DFT results

| formula | space group | system | functional | remark | result | lab value |
|---|---|---|---|---|---|---|
| orthorhombic NbFeGe | Pnma, no. 62 | (010) slab, 3.8 Å film | PBEsol | - | surface energy per unit area 2.24 J/m^2 | - |
| cubic Cs2RbFeF6 | Fm-3m, no. 225 | (110) slab, 6.5 Å film | r2SCAN | - | largest atomic spin magnetic moment 4.129 μ_B | - |
| monoclinic BaTeO4 | P21/c, no. 14 | S-for-O substitution (site 2 of 4), 1 in 32 | HSE06 | - | lattice parameter along the a axis 5.970 angstrom; unit-cell parameter b 5.106 angstrom; cell parameter along the c axis 14.87 angstrom; avg. dopant–NN distance (2 neighbors) 2.414 angstrom; per-atom volume change ΔV/V_0 1.932 % | - |
| tetragonal LiLuS2 | I41/amd, no. 141 | - | LDA | - | theoretical band-gap energy 1.55 eV | - |
| Au7CuIn2Sb2 | C2/m | neutral Au-on-In antisite, 24-atom cell, from the pure elements | r2SCAN | - | defect formation energy 1.01 eV | - |
| monoclinic Ga2AlNP2 | Cm, no. 8 | - | PBE0+SOC | - | theoretical widest band gap in the vicinity of the Fermi level 1.353 eV; theoretical energy separation between the highest filled and lowest empty states 1.353 eV | - |
| tetragonal ordered Ta0.5Nb0.5NiSi2 | P4mm, no. 99 | - | HSE03 | - | DOS within ~0.4 eV of E_F 0.279 states/eV per atom; spin polarisation in the vicinity of the Fermi level -29.03 %; largest atomic spin magnetic moment 0.532 μ_B | - |
| tetragonal ordered Ta2W2.5Mo0.5 | P4/mmm, no. 123 | - | PBEsol | without LO-TO splitting | highest Γ-point phonon frequency 254 1/cm | - |
| triclinic ZnN6 | P1, no. 1 | neutral vacancy on the Zn sublattice, 28-atom cell, Zn-rich | LDA | doubtful: it includes the strain energy of another functional's geometry | defect formation energy 5.16 eV | - |
| hexagonal Mg3RuPd2Sn3 | P-62m, no. 189 | - | PBEsol | - | heat of formation -0.46 eV atom⁻¹ | - |
| tetragonal AgCuAl2Te4 | I-42m, no. 121 | - | HSE06 | - | theoretical band-gap energy 1.48 eV | - |
| monoclinic ZrSnPtSeS5 | Cm, no. 8 | - | rev-vdW-DF2 | - | directionally averaged hole effective mass (harmonic mean) 0.712 m_e; mixing energy relative to ZrSnPtS6 and ZrSnPtSe6 in the Cm structure 1.250 meV per atom | - |
| orthorhombic Ag2Nb3Se6Te | Amm2, no. 38 | (010) slab, 5.1 Å film | PBEsol | - | surface energy per unit area 1.00 J/m^2 | - |
| monoclinic In3Se4 | C2/m, no. 12 | (110) slab, 7.6 Å film | SCAN+rVV10 | doubtful: it includes the strain energy of another functional's geometry | surface energy per unit area 0.32 J/m^2 | - |
| cubic NaReF6 | Fm-3m, no. 225 | (110) slab, 8.9 Å film | r2SCAN | - | ionization potential (IP) 6.17 eV | - |
| LaPTe | Pnma | (010) surface, 8.0 Å film | PBEsol | - | EA 4.17 eV | - |
| 1T-HfSe2 | P-3m1 | Sb substituting for Hf, 1 in 9 | LDA | doubtful: it includes the strain energy of another functional's geometry | substitution energy E_sub 3.90 eV | - |
| full-Heusler Co2FeSi | - | - | optB88-vdW | - | DOS within ~0.4 eV of E_F 1.175 states/eV per atom; spin polarisation in the vicinity of the Fermi level -67.40 %; largest atomic spin magnetic moment 2.697 μ_B | ordered moment = 2.6 μB (L2_1 full Heusler, for Fe, 300 K, XMCD at L2) |
| monoclinic TiMoS2SeTe | Pm, no. 6 | - | r²SCAN+D3(BJ)-ATM | doubtful: it includes the strain energy of another functional's geometry | mixing energy relative to Mo2S2SeTe and Ti2S2SeTe in the Pm structure 40.66 meV per atom | - |
| tetragonal CaCu2Sb2O4Se2 | I4/mmm, no. 139 | neutral vacancy on the Cu sublattice, 44-atom cell, from the pure elements | MACE-MPA-0 (machine-learned potential) | doubtful: it includes the strain energy of another functional's geometry | defect formation energy 0.68 eV | - |
| monoclinic BaLaNiBiO6 | Cm, no. 8 | Mo-for-Bi substitution, 1 in 4 | SCAN+rVV10 | - | net spin magnetisation per cell 7.074 μ_B; largest atomic spin magnetic moment 1.613 μ_B | - |
| hexagonal WMo2Se2Te4 | P-6m2, no. 187 | neutral vacancy on the Mo sublattice, 36-atom cell, from the pure elements | OFR2 | doubtful: it includes the strain energy of another functional's geometry | defect formation energy 3.15 eV | - |
| monoclinic ordered PdSe0.5S1.5 | P21, no. 4 | (100) slab, 5.8 Å film | HSE06 | - | EA 4.38 eV | - |
| tetragonal TaTi2O6 | P42/mnm, no. 136 | (001) slab, 8.9 Å film | HSE06 | - | net magnetic moment μ 0.11 μB/atom | - |